DFT results

The (110) face of tetragonal ordered Sc₀.₈Al₀.₂N in I4/mmm, #139 (4.5 Å slab) was studied in DFT (PBE), where its surface formation energy equals 1.07 J/m^2.

Within revPBE, a Bi_{W} center in a sheet of WTe₂ (tungsten(IV) telluride) (-0.75% in-plane biaxial strain, 14.3% Bi doping) is found to have a work function φ of 4.22 eV.

Within DFT-LDA, a two-dimensional structure of rhombohedral Bi1 Sb1 Se3 in R3m, #160 (2 monolayers) (remark: doubtful) is found to have an IP of 5.61 eV.

S substituting for Se (next to 3 Mo) in TiMoSe4 in P-6m2 (1 in 16) was studied in rev-vdW-DF2 (remark: doubtful: it includes the strain energy of another functional's geometry), where its ΔE_sub equals -0.51 eV.

Within DFT (PBEsol), a V_{N}⁰ center in hexagonal TaN (tantalum(III) nitride) in P-6m2, #187 (-2.4% biaxial (0001) strain, 36-atom supercell, N-rich conditions) is found to have a defect formation energy of 5.01 eV.

Within DFT (PBE), the (110) face of tetragonal Hf1 N3 Nb1 Zr1 in I4mm, #107 (6.7 Å slab) is found to have an electronic density of states near the Fermi level (within about 0.2 eV) of 0.455 states/eV per atom.

Within B3LYP, a neutral Mo-on-W antisite (site 1 of 2) in WMoSe2Te2 in P3m1 (36-atom cell) is found to have a calculated largest energy gap near the Fermi level of 1.330 eV and a calculated E_LUMO − E_HOMO of 1.330 eV.

ScGeSbTe4 in R3m was studied in rev-vdW-DF2, where its lattice constant a equals 4.189 Å, its lattice constant c equals 41.15 Å, its density ρ equals 5.974 g/cc, its avg. NN distance rNN equals 2.931 Å and its average spacing between adjacent layers equals 13.72 Å.

Within r2SCANh, P substituting for S (site 2 of 2) in Cd8S4Te3Se in P3m1 (25% P) is found to have a calculated largest energy gap near the Fermi level of 0.888 eV and a calculated E_LUMO − E_HOMO of 0.000 eV.

Within DFT-LDA, a V_{Ti}⁰ center in tetragonal ordered Hf₀.₅Ti₀.₅N in P4/mmm, #123 ((001)-oriented, in-plane biaxial strain of +2%, supercell size 32 atoms) is found to have an electronic density of states near the Fermi level (within about 0.4 eV) of 0.392 states/eV per atom.

Within r2SCAN meta-GGA, a V_{Pd}⁰ center (site 1 of 2) in dhcp palladium (supercell of 36 atoms) is found to have a mean outward displacement of first-shell atoms from the defect site of -0.046 Å and a maximum host-atom displacement Δr_max of 0.051 Å.

A V_{As}⁰ center in orthorhombic As1 Mg3 Sb1 in Pmm2, #25 (supercell size: 30 atoms, reference: pure elements) was studied in DFT (PBE), where its defect formation energy equals 3.15 eV.

A Ta_{Ti} center in monoclinic TiAl₃ (titanium trialuminide) in C2/m, #12 (on 1 of 8 sublattice sites) was studied in DFT (PBEsol), where its electronic density of states near the Fermi level (within about 0.4 eV) equals 0.359 states/eV per atom.

rhombohedral Mo6 S8 Sn1 in R-3, #148 was studied in DFT (PBE), where its lattice constant a equals 9.262 Å and its lattice constant c equals 11.45 Å. Measurements on Mo6 S8 Sn1 (R-3) find a = 9.206, c = 11.364 Å (diffraction).

Within SevenNet-l3i5 (machine-learned potential), the (010) face of orthorhombic Al3 Co1 Ni1 Pt1 in Amm2, #38 (4.1 Å slab) is found to have a surface formation energy of 1.32 J/m^2.

rhombohedral ordered Cs₀.₅Rb₀.₅O₃Cl in R3m, #160 was studied in SevenNet-0 (machine-learned potential), where its shear modulus (VRH average) equals 5.05 GPa, its Young's modulus E in the Hill approximation equals 13.40 GPa, its C11 equals 26.83 GPa, its C12 equals 11.49 GPa, its C13 equals 10.24 GPa and its C33 equals 11.57 GPa.